beta-K2SO4-type Rb2CoCl4: theory against experiment

Volume. Calculations give 29.31 Å³/atom with r2SCAN+U+rVV10. Experiment gives 30.68 Å³/atom (diffraction).